Compound; Space group; Method; Result; lab value
Pd2AsP2Se; P21212, #18; DFT (r2SCAN); net moment 0.00 μB/atom; -
ZrSr2Ge4O12; P4/nbm, #125; DFT (r2SCAN); "shear modulus 61 GPa; Young's modulus 158 GPa"; -
PtLiRb2F5; P4/mmm, #123; r2SCAN+rVV10; net moment 0.00 μB/atom; -
copper germanate; P21/c, #14; r2SCAN+U; computed band gap 1.92 eV; CuGeO3 (orthorhombic chain germanate, Pmma): band gap = 3.5 eV (optical absorption)